DFT results

Q: What does PBEsol give for a Cl dopant on a S site in ordered Cd0.5Zn0.5S0.5Se0.5 (P3m1) (1 of 9 replaced)?
A: The calculated largest energy gap near the Fermi level is 0.549 eV and the calculated E_gap (HOMO-LUMO) is 0.000 eV.
When Cd0.5Zn0.5S0.5Se0.5 (wurtzite, P63mc) is measured, the band gap is 2.45 eV (film, 300 K, optical transmission).

Q: What does MACE-MPA-0 (machine-learned potential) give for ordered LuGa0.5Al0.5O3 (R3)?
A: The volume per atom is 11 Å3/atom.

Q: What does HSE06@PBE give for the (010) surface plane of ordered In0.5Ga0.5AlS3 (Cm) (d_slab = 7.4 Å)?
A: The calculated lowest direct band-gap energy E_dir is 1.766 eV.

Q: What does PET-MAD-S 1.6+D3(BJ) (machine-learned potential) give for the (11-20) surface plane of ordered KCl0.6Br0.4 (R-3m) (d_slab = 6.8 Å)?
A: The surface energy σ is 0.4 J m⁻².

Q: What does PBE give for the (0001) surface of covellite CuS (P63/mmc) (22.0 Å film)?
A: The E_vac − E_F is 3.7 eV.

Q: What does PBEsol give for La1 O12 Sc4 Y3 (Pm)?
A: The ρ_calc is 5.223 g/cm3, the average nearest-neighbour interatomic distance is 2.118 Å, the a is 5.457 Å, the lattice constant b is 7.922 Å, the c-axis lattice parameter is 5.718 Å and the interaxial angle β in the conventional cell is 90.00 degrees.

Task: estimate the PBEsol result for the (11-20) surface plane of In1 P3 Sb2 (P-6m2) (d_slab = 4.6 Å) (remark: doubtful).
Answer: mean density of states in a window of roughly ±0.2 eV centred on E_F 0.506 states/eV per atom

Task: estimate the rev-vdW-DF2 result for a sheet of In2SeS (R3m) (1 layer) (remark: doubtful).
Answer: electron affinity χ 4.8 eV

Q: What does r²SCAN+rVV10 give for the (001) surface plane of Co1 Fe4 (I4/mmm) (d_slab = 21.1 Å)?
A: The magnetization M is 2.5 Bohr magnetons per atom.

Q: What does PBEsol give for the (11-20) surface plane of ordered In0.5Al0.5P0.5As0.5 (R3m) (d_slab = 10.2 Å)?
A: The surface energy σ is 0.7 J m⁻².

Task: estimate the GFN1-xTB (tight binding) result for S substituting for Se (next to 3 Ti) in TiPtSe4 (P-3m1) (1 in 16) (remark: doubtful: it relaxed to a cell whose proportions differ from the given one's by over 8%).
Answer: mean density of states in a window of roughly ±0.4 eV centred on E_F 0.902 states/eV per atom

Task: estimate the PBE result for the (010) surface plane of Al2 Ba3 Si2 (Immm) (d_slab = 12.8 Å).
Answer: E_vac − E_F 3.1 eV

Q: What does HSE06 give for a N dopant on an O site (site 1 of 4) in Ruddlesden–Popper Li2SrNb2O7 (Cmcm) (1 of 14 replaced)?
A: The calculated E_gap (HOMO-LUMO) is 1.037 eV, the total magnetization of the cell is 1 μ_B and the largest local magnetic moment (spin contribution) is 0.514 μ_B.

Task: estimate the PET-OMat-S (machine-learned potential) result for ordered MnSi0.5Ge0.5 (P2_1).
Answer: volume per atom 13 Å3/atom

Task: estimate the HSE06+D3(BJ) result for NaBa3SbO6 (R-3c).
Answer: calculated energy gap 4.8 eV

Task: estimate the PBEsol result for the neutral N interstitial in Ge1 Pd1 Pt1 Si1 (Pmn2_1) (pure-element reservoirs, 32-atom supercell).
Answer: defect formation enthalpy ΔH_f 1.9 eV